Q: What does TM give for Al2SnSe [I-42d]?
A: The theoretical lowest direct bandgap is 1.331 eV.

Q: What does DFT (PBEsol) give for Li2Se2SiTe2Zn [C2]?
A: The theoretical lowest direct bandgap is 1.337 eV.

Task: estimate the DFT (PBEsol) result for AgIn5S7Se [R3m] (cell parameters taken from Sc5AgSeS7).
Answer: theoretical lowest direct bandgap 0.356 eV

Q: What does AM05 give for Al2GeS [I-42d] (at 4 GPa)?
A: The theoretical lowest direct bandgap is 1.421 eV.

Task: estimate the r2SCAN+rVV10 result for ordered Hg0.25Cd0.75Se0.5Te0.5 [R3m].
Answer: theoretical lowest direct bandgap 0.167 eV

Q: What does DD-PBE0 give for C10H18Br2N4S2Sn [P-1] (at 0.5 GPa)?
A: The theoretical lowest direct bandgap is 5.668 eV.

Task: estimate the r2SCAN50 result for CaCdMo2O8 [I-4].
Answer: theoretical lowest direct bandgap 7.495 eV and median photon energy hν for optical transitions 12.30 eV

Q: What does SCAN give for Au2Cs2HfSe4 [C222] (cell parameters taken from Cs2Ag2HfSe4)?
A: The theoretical lowest direct bandgap is 1.447 eV.

Q: What does DFT (PBEsol) give for GaNaTe2 [P-4m2] (+1% biaxial strain parallel to (001), zero out-of-plane strain)?
A: The theoretical lowest direct bandgap is 0.374 eV.

As measured, CdTiO3 (Pnma) has a band gap of 2.8 eV (powder, diffuse reflectance).
Task: estimate the DFT (PBEsol) result for perovskite cadmium titanate [Pnma].
Answer: theoretical lowest direct bandgap 2.191 eV

Task: estimate the r2SCAN meta-GGA result for Cl6HfIn2 [P-3m1].
Answer: theoretical lowest direct bandgap 3.573 eV

Task: estimate the HSE06 hybrid DFT result for Al3AuO6 [P-1].
Answer: theoretical lowest direct bandgap 3.532 eV

Task: estimate the evGW0@PBEsol result for Ge2SbScTe5 [P3m1] ((0001)-plane biaxial strain: -2%).
Answer: theoretical lowest direct bandgap 0.595 eV

Q: What does GW (G0W0 from HSE06) give for LiAgAlInS4 [I-4] (+0.75% shear strain between [001] and [100])?
A: The theoretical lowest direct bandgap is 3.646 eV.

In experiments on unstrained HfSe2 (1T, P-3m1), the smallest direct gap is 2.02 eV (reflectivity).
Q: What does r2SCAN+rVV10 give for 1T-HfSe2 [P-3m1] (+1.5% uniaxial strain along [1-100])?
A: The theoretical lowest direct bandgap is 1.677 eV.

Q: What does rVV10 give for C2H3As [Cmc2_1]?
A: The theoretical lowest direct bandgap is 2.530 eV.

Task: estimate the r2SCANh result for AgCdRbS2 [P2/c].
Answer: theoretical lowest direct bandgap 3.000 eV

Task: estimate the DD-r2SCANH result for monoclinic benzene (C6H6).
Answer: theoretical lowest direct bandgap 7.186 eV

As measured, Ba2BiO6Ta (R-3) has a band gap of 3.2 eV (film, 40 nm, optical absorption).
Q: What does DFT-LDA give for monoclinic Ba2BiO6Ta?
A: The theoretical lowest direct bandgap is 2.378 eV.

Experimentally, unstrained MgSe (zincblende, F-43m) has a band gap of 4.0 eV.
Task: estimate the MN15 result for wurtzite MgSe [P63mc] (-1.5% uniaxial strain along [11-20]).
Answer: theoretical lowest direct bandgap 4.742 eV, strain energy 0.844 meV atom⁻¹ and uniaxial stress (tension positive) -0.673 GPa

Task: estimate the r2SCAN+rVV10 result for F6NNbO2 [C2/m] (at p = 0.5 GPa).
Answer: theoretical lowest direct bandgap 4.269 eV

Q: What does MS0 give for CSe2 [Cmce]?
A: The theoretical lowest direct bandgap is 2.296 eV.

Q: What does HSE03 give for ordered GeSe0.25Te0.75 [Pmc2_1] ((001)-plane biaxial strain: +3%)?
A: The theoretical lowest direct bandgap is 0.780 eV.

Task: estimate the DD-r2SCANH result for SnP2O6F2 [P-3].
Answer: theoretical lowest direct bandgap 9.640 eV

Experiment gives unstrained V2O5 (Pmmn) a smallest direct gap of 2.3 eV (powder, diffuse reflectance).
Task: estimate the HSE06 hybrid DFT result for vanadium pentoxide (V2O5) [Pbam] (+1.5% [010]/[001] shear strain).
Answer: theoretical lowest direct bandgap 2.563 eV

Q: What does vdW-DF3-opt1 give for ordered Ga0.625Al0.375Te0.125Se0.875 [P3m1] (-2.25% biaxial strain parallel to (0001), zero out-of-plane strain)?
A: The theoretical lowest direct bandgap is 0.424 eV.

Q: What does GW (G0W0 from PBEsol) give for C2N2S3 [Pnma] (at 6 GPa)?
A: The theoretical lowest direct bandgap is 4.011 eV.

Measurements on unstrained Ga2O3 (β, C2/m) find a smallest direct gap of 4.9 eV (ARPES).
Task: estimate the GW (G0W0 from r2SCAN) result for gallium oxide (Ga2O3) [Cmcm] (cell parameters taken from Al2O3).
Answer: theoretical lowest direct bandgap 5.208 eV

Task: estimate the PBE0+SOC result for Li2O6SiW [R3].
Answer: theoretical lowest direct bandgap 5.362 eV, polycrystalline shear modulus in the Voigt-Reuss-Hill approximation 49.16 GPa, E_Hill 127.9 GPa, elastic constant C11 306.9 GPa, elastic constant C12 133.3 GPa and elastic constant C13 19.20 GPa

Q: What does B3PW91 give for C2H8ClNOGe [P-1] (on the lattice of C2H8ClNOSi)?
A: The theoretical lowest direct bandgap is 6.049 eV.

Task: estimate the r2SCAN meta-GGA result for N8Pb3Si3 [P-6].
Answer: theoretical lowest direct bandgap 0.367 eV

Q: What does HSE06+D3 give for Cl3Si [R-3] ((0001)-plane biaxial strain: -1.6%)?
A: The theoretical lowest direct bandgap is 6.576 eV, the direction-averaged hole mass mh (harmonic mean) is 2.572 mₑ, the strain energy is 0.912 meV atom⁻¹ and the average in-plane stress (tensile positive) is -0.230 GPa.